DFT results

Sc4In3YN8 in Pm, +1.6% biaxial strain in the (001) plane; r²SCAN; lattice parameter along the a axis: 5.764 Å; lattice parameter b: 3.331 Å; unit-cell edge length c: 10.69 Å; ρ_calc: 5.960 g/cm3; mean distance to the closest neighbouring atom: 2.294 Å; shortest In–neighbor distance in the first coordination shell: 2.287 Å
Na2MgZn in No. 194, using the Na2MgCd cell parameters; PET-MAD-S 1.6 (machine-learned potential) (remark: without LO-TO splitting); highest phonon wavenumber at q = 0 (without LO–TO splitting): 174 1/cm
Ge2N2O in No. 36; GGA-PBE; lattice parameter along the a axis: 9.432 Å; lattice parameter b: 5.838 Å; unit-cell edge length c: 5.179 Å; ρ_calc: 4.408 g/cm3; mean distance to the closest neighbouring atom: 1.805 Å; shortest Ge–neighbor distance in the first coordination shell: 1.781 Å; vs experiment: a = 9.312, b = 5.755, c = 5.105 Å (time-of-flight neutron diffraction, on the paper's own axes)
Cr3GaB4 in Pmmm; r²SCAN; mean atomic volume: 8.6 Å^3/atom
PbSiP2 in No. 160; PBE+D3(BJ); lattice parameter along the a axis: 3.733 Å; unit-cell edge length c: 25.30 Å; ρ_calc: 4.849 g/cm3; mean distance to the closest neighbouring atom: 2.343 Å; shortest Pb–neighbor distance in the first coordination shell: 2.630 Å; longest center-to-vertex distance in the Pb coordination polyhedron: 2.630 Å
CrTiCN in Cm, +1% biaxial strain in the (001) plane; GGA-PBEsol; lattice parameter along the a axis: 5.112 Å; lattice parameter b: 3.020 Å; unit-cell edge length c: 5.024 Å; ρ_calc: 5.745 g/cm3; mean distance to the closest neighbouring atom: 2.063 Å; shortest Cr–neighbor distance in the first coordination shell: 2.035 Å
δ-WN; GGA-PBE; DOS near EF (about ±0.2 eV): 0.525 states/eV per atom; average vF: 6.953 10⁵ m/s; modulus of rigidity (Hill average): 168.1 GPa; Hill Young's modulus EH: 438.9 GPa; elastic stiffness c11: 651.9 GPa; elastic stiffness c12: 189.8 GPa; vs experiment: WN (phase not stated): Young's modulus 390 GPa (single crystal)
VNb2N3 in No. 164; GGA-PBE; ρ_calc: 7.617 g/cm3; mean distance to the closest neighbouring atom: 2.148 Å; lattice parameter along the a axis: 3.059 Å; unit-cell edge length c: 15.00 Å; average V-site bond length (6 nearest neighbors): 2.102 Å
TiVO4 in P-421m; GGA-PBEsol; lattice parameter along the a axis: 4.559 Å; unit-cell edge length c: 5.764 Å; ρ_calc: 4.514 g/cm3; mean distance to the closest neighbouring atom: 1.894 Å; shortest V–neighbor distance in the first coordination shell: 1.868 Å; longest center-to-vertex distance in the V coordination polyhedron: 1.936 Å
Cu3Au-type Cu3Pd; GGA-PBEsol; ν_VRH: 0.351; polycrystalline longitudinal sound velocity: 5.014 km/s; polycrystalline shear wave velocity: 2.404 km/s; θD^el: 349.3 K; vs experiment: Cu3Pd (disordered fcc (A1), Fm-3m): Debye temperature 323 K (calorimetric)
GaAl2As3 in No. 44, pressure: 4.5 GPa; LDA (remark: doubtful); electron effective mass m*: 0.31 m₀
Cs3Rb3O2Br2 in Fmmm, -1.5% biaxial strain in the (001) plane; SevenNet-l3i5 (machine-learned potential); energy relative to the unstrained structure: 1.916 meV atom⁻¹; ⟨σ∥⟩ (tension positive): -0.558 GPa
NaCoCl3 in No. 63, +1.6% equibiaxial strain in (001); GGA-PBEsol; longest center-to-vertex distance in the Na coordination polyhedron: 3.065 Å
YScGaN3 in No. 156, uniaxial [11-20] strain of +1%; GGA-PBEsol; mean ε_trans: -0.321 %
orthorhombic GeS in Pnma, +2% uniaxial strain along [010]; rev-vdW-DF2; lattice parameter along the a axis: 10.56 Å; lattice parameter b: 3.761 Å; unit-cell edge length c: 4.191 Å; ρ_calc: 4.176 g/cm3; mean distance to the closest neighbouring atom: 2.450 Å; shortest Ge–neighbor distance in the first coordination shell: 2.450 Å; vs experiment: GeS (Pnma): a = 10.481, b = 3.646, c = 4.299 Å (diffraction, on the paper's own axes); unstrained GeS (orthorhombic, B16 type, Pnma): density 4.2 g/cm³
SnGeSc2Sb2S8 in No. 21, (001)-plane biaxial strain: +4.5%, cell clamped out of plane; GGA-PBE; calculated Eg: 0.28 eV